Computed values

| Compound | Symmetry | System | Functional | Remark | Volume [Å³/atom] | observed |
|---|---|---|---|---|---|---|
| ScBiO2Te | I4mm | -1% biaxial strain in the (110) plane | DFT (PBEsol) | - | 17.6 | - |
| Hf4S7Se | R3m | - | DFT (PBE) | - | 23.8 | - |
| Al4AsN3 | Cm | - | DFT (PBEsol) | - | 13.0 | - |
| Al2GaBNAs3 | Amm2, No. 38 | - | DFT (PBEsol) | - | 17.2 | - |
| TiMo2Co2Si3 | Cmcm, No. 63 | at p = 6 GPa | r²SCAN+rVV10 | - | 12.6 | - |
| W3Al | Pm-3n, No. 223 | - | EAM (force field) | - | 16.8 | - |
| Ti2SnO6 | C222 | - | rigid-ion Morse (force field) | - | 20.7 | - |
| NbWS2Se2 | Pm, No. 6 | - | PBE+D3(BJ) | - | 19.3 | - |
| IrPtGeSi | Pm, No. 6 | biaxially strained by +2.4% in the (001) plane | DFT (PBE) | - | 16.0 | - |
| KLaTi2O6 | Fm-3m, No. 225 | - | DFT (PBEsol) | - | 11.7 | - |
| PtPd2Ni3Si3 | Amm2, No. 38 | - | DFT (PBE) | - | 12.8 | - |
| Mg4GeSiO8 | P3m1, No. 156 | biaxially strained by +2.25% in the (10-10) plane | SevenNet-l3i5 (machine-learned potential) | - | 11.4 | - |
| CuInO2 | P4mm, No. 99 | - | DFT-LDA | - | 11.4 | CuInO2 (R-3m): volume = 13.60 Å³/atom (diffraction) |
| Hf2Au | I4/mmm | - | DFT (PBEsol) | doubtful | 19.7 | volume = 20.19 Å³/atom (diffraction) |
| MgCd2CoO4 | Cm, No. 8 | -3% strain applied along the [001] axis | DFT (PBEsol) | - | 13.6 | - |
| Y2AlSi2 | Immm, No. 71 | +4.5% strain applied along the [010] axis | PET-OMAD-S (machine-learned potential) | - | 20.3 | unstrained Y2AlSi2 (Immm): volume = 20.17 Å³/atom (diffraction) |
| HfZrO4 | P-4m2 | at 4 GPa | CHGNet 0.3.0 (machine-learned potential) | - | 11.2 | - |
| ordered W0.375Mo0.625N | Cm, No. 8 | biaxially strained by -2% in the (001) plane | DFT (PBEsol) | - | 9.6 | - |
| Ga2NP | P-6m2 | - | rev-vdW-DF2 | - | 18.0 | - |
| GeCSi2O8 | P3, No. 143 | at p = 15 GPa | DFT (PBE) | - | 12.0 | - |
| HfZrTi2O8 | Pm | +1.5% uniaxial strain along [010] | DFT (PBEsol) | - | 10.7 | - |
| Ni3PdSi4 | Pm, No. 6 | -2.4% strain applied along the [010] axis | GFN1-xTB (tight binding) | doubtful: it relaxed to a cell whose proportions differ from the given one's by over 8% | 14.3 | - |
| AgInTe2 | R3m, No. 160 | biaxially strained by -0.8% in the (11-20) plane | vdW-DF-cx | - | 33.5 | unstrained AgInTe2 (I-42d): volume = 33.02 Å³/atom (diffraction) |
| LuGaO3 | P6_3/mmc, No. 194 | - | MACE-MPA-0+D3(BJ) (machine-learned potential) | - | 11.9 | - |
| LaYLu2O6 | Pm, No. 6 | - | CHGNet 0.3.0 (machine-learned potential) | - | 14.0 | - |
| SnSi2 | I-4m2 | -2.25% biaxial strain in the (001) plane | GFN1-xTB (tight binding) | - | 24.6 | - |
| NiZnSn2 | P-3m1, No. 164 | at p = 5 GPa | PET-OMat-S (machine-learned potential) | - | 18.6 | - |
| Li2HgGeO4 | C2221 | -1.5% uniaxial strain along [010] | SevenNet-0+D3(BJ) (machine-learned potential) | - | 12.7 | - |
| ZrPbSi3Ge5 | P1, No. 1 | - | PET-OMat-S (machine-learned potential) | - | 22.4 | - |
| V4Co2O9F3 | C2, No. 5 | - | PBE+U | - | 11.1 | - |
| ZnSnO3 | R32, No. 155 | biaxially strained by -1% in the (0001) plane | MACE-MPA-0 (machine-learned potential) | - | 11.7 | - |
| BaAl2SnO6 | P4/mmm, No. 123 | - | MACE-MPA-0 (machine-learned potential) | - | 11.3 | - |